Within LDA, Cd<sub>4</sub>MgS<sub>4</sub>Te (Imm2) (remark: doubtful: it includes the strain energy of another functional's geometry) is found to have an energy of mixing from MgCd4Te5 and MgCd4S5 in the Imm2 structure of 37.26 meV/atom.

Within GGA-PBEsol, Ag<sub>2</sub>ScZn<sub>3</sub> (P6/mmm) is found to have a resistivity times mean free path, ρλ (in the basal plane) of 16.84 10⁻¹⁶ Ω m², a resistivity times mean free path, ρλ (along c) of 10.39 10⁻¹⁶ Ω m², a Poisson's ratio (Hill average) of 0.301, a longitudinal speed of sound in a polycrystal of 4.694 km/s, a transverse speed of sound in a polycrystal of 2.504 km/s and an elastic Debye temperature of 326.4 K.

Ge5SSeTe3 (Cm, No. 8) (-2% biaxial strain in the (001) plane) was studied in r2SCAN+SOC, where its energy relative to the unstrained cell equals 3.539 meV/atom and its mean in-plane stress, positive in tension equals -1.122 GPa.

Within MS0, GeHfTi (P4/nmm) (remark: doubtful: the average over energy may be far from the value at the Fermi level itself, and can even change the other way) is found to have a density of states within about 0.2 eV of the Fermi level of 0.699 states/eV per atom.

Within r²SCAN, BaZn (R-3m) is found to have a formation energy of -0.20 eV/atom.

CuInPd (P2<sub>1</sub>/m) was studied in MACE-MPA-0 (machine-learned potential) (remark: without LO-TO splitting), where its highest zone-center phonon frequency equals 184 cm-1.

Within HSE06+D3(BJ), Ga6Se5S (P3m1) is found to have a calculated smallest direct gap of 1.850 eV, a hole mass (harmonic mean over directions) of 0.303 m_e, a shear modulus (Hill average) of 24.09 GPa, a Young's modulus (Hill average) of 59.67 GPa, an elastic constant C11 of 111.6 GPa and an elastic constant C12 of 28.78 GPa.

Within r2SCAN+D4+SOC, La<sub>4</sub>S<sub>4</sub>SeTe (C2/m) is found to have a mean electron effective mass of 0.73 m_e.

Within r²SCAN, Cl<sub>2</sub>Hg<sub>3</sub>Te<sub>2</sub> (I2<sub>1</sub>3) is found to have a volume of 30.2 Å³/atom. Experimentally, it has a volume of 29.01 Å³/atom (diffraction).

Hf2Nb2Al3 (P6/mmm) (on the lattice of Hf2Zr2Al3) was studied in BLYP, where its density of states within about 0.2 eV of the Fermi level equals 0.875 states/eV per atom.

Sn2Si3C4Ge (P3m1) (+0.5% uniaxial strain along [11-20]) was studied in HSE, where its volume equals 14.4 Å³/atom.

V4PdSi5 (P4/mmm) was studied in vdW-DF-C09 (remark: doubtful: it includes the strain energy of another functional's geometry), where its formation energy equals -0.25 eV/atom.

Nb<sub>2</sub>Ni (I4/mcm) was studied in HSE, where its elastic constant C33 equals 347.4 GPa, its elastic constant C44 equals 69.20 GPa, its Poisson's ratio (Hill average) equals 0.369, its longitudinal speed of sound in a polycrystal equals 5.738 km/s, its transverse speed of sound in a polycrystal equals 2.612 km/s and its elastic Debye temperature equals 352.2 K.

Within PET-OMat-S (machine-learned potential), AlB<sub>4</sub>Mo (P6/mmm) is found to have a lowest optical phonon at the zone centre (negative if imaginary) of 148.2 cm⁻¹.

GaTa<sub>3</sub> (Pm-3n) was studied in SevenNet-0 (machine-learned potential), where its volume equals 17.5 Å³/atom.

CdMg<sub>3</sub>Te<sub>4</sub> (Pmm2) was studied in r²SCAN, where its volume equals 34.1 Å³/atom.